1. orthorhombic Nb$_2$CSi (Pmm2): WC volume 14 Å³ per atom
2. trigonal LaSnSbO6 (P312): DFT-r2SCAN volume 14 Å³ per atom
3. Ga3AlP3As (Amm2): DFT-r2SCAN volume 21 Å³ per atom
4. rhombohedral PtNiF$_6$ (R-3): BLYP volume 13 Å³ per atom; vs measured: volume = 12.00 Å³/atom (diffraction)
5. B3 calcium oxide: DFT-PBEsol volume 17 Å³ per atom; vs measured: CaO (Fm-3m): volume = 13.95 Å³/atom (298 K, diffraction)
6. pyrite-type osmium diselenide: PET-OMAD-S (machine-learned potential) volume 17 Å³ per atom; vs measured: volume = 17.52 Å³/atom (diffraction)
7. trigonal Cd$_4$Sn$_2$SeTe$_5$ (P3m1): DFT-r2SCAN volume 29 Å³ per atom
8. tetragonal B$_2$NP (P-4m2), biaxially strained by +1% in the (001) plane: WC volume 9 Å³ per atom
9. trigonal AlBNP (P3m1), pressure: 20 GPa: PET-MAD-S 1.6+D3(BJ) (machine-learned potential) volume 10 Å³ per atom
10. rhombohedral Cd$_2$Mg$_2$KP$_3$ (R-3m): DFT-r2SCAN volume 24 Å³ per atom
11. tetragonal ZnMg$_3$Se$_4$ (I-42m): HISS volume 25 Å³ per atom
12. orthorhombic ZnCdTe$_2$ (Pmm2), biaxially strained by +2% in the (001) plane: bond-order (force field) volume 31 Å³ per atom
13. BeHg2ZnTe4 (R3m), -1.2% biaxial strain in the (10-10) plane: DFT-PBEsol volume 29 Å³ per atom
14. orthorhombic calcium magnesium silicide (Pnma): DFT (LDA) volume 22 Å³ per atom; vs measured: volume = 22.93 Å³/atom (296 K, diffraction)
15. rhombohedral InCa$_2$KCl$_6$ (R3): DFT-r2SCAN volume 30 Å³ per atom
16. BeCuSn2As4 (I-42m): MACE-MPA-0 (machine-learned potential) volume 24 Å³ per atom
17. wurtzite zinc oxide (P6$_3$mc): BEEF-vdW volume 13 Å³ per atom; vs measured: volume = 11.90 Å³/atom (298 K, diffraction)
18. tetragonal Cu$_3$Hf$_2$Sc (P4/mmm): DFT-r2SCAN volume 17 Å³ per atom
19. hexagonal GaPdV (P-62m): BEEF-vdW (remark: doubtful) volume 15 Å³ per atom
20. Ti3Pt5 (P4/mmm): DFT-PBEsol volume 15 Å³ per atom; vs measured: Ti3Pt5 (Ibam): volume = 15.21 Å³/atom (diffraction)
21. trigonal Ga$_3$InP$_3$Sb (P3m1): DFT-PBEsol volume 23 Å³ per atom
22. trigonal SnZrS$_4$ (P3m1), m/n superlattice, m = 2, n = 2: PET-OMat-S+D3(BJ) (machine-learned potential) volume 22 Å³ per atom
23. tetragonal CuIr$_4$ (I4/m): SOGGA volume 13 Å³ per atom
24. orthorhombic Al$_2$InPAs$_2$ (Imm2), pressure: 1 GPa: MACE-MPA-0 (machine-learned potential) volume 24 Å³ per atom
25. trigonal InSrO$_6$I (P312): PET-MAD-S 1.6 (machine-learned potential) volume 15 Å³ per atom
26. cubic Sn$_5$Al$_3$Pt$_4$ (P-43m): DFT-PBEsol volume 20 Å³ per atom
27. Zn4SSeTe2 (Cm), +3% uniaxial strain along [010]: DFT-HSE06 volume 26 Å³ per atom
28. rhombohedral NaKSe$_6$At$_2$ (R3): PET-MAD-S 1.6 (machine-learned potential) volume 40 Å³ per atom
29. orthorhombic silicon diselenide (Ibam): PBEsol+D3(BJ) (remark: doubtful: it relaxed to a cell whose proportions differ from the given one's by over 8%) volume 25 Å³ per atom; vs measured: volume = 28.25 Å³/atom (diffraction)
30. rhombohedral Al$_3$GaInP$_5$ (R3m): GFN1-xTB (tight binding) volume 23 Å³ per atom
31. monoclinic PtPdFe$_2$Mn$_2$ (P2/m): MACE-MPA-0 (machine-learned potential) (remark: not the ground state) volume 14 Å³ per atom
32. monoclinic NiIrFeNb (P2/m): DFT-PBEsol volume 13 Å³ per atom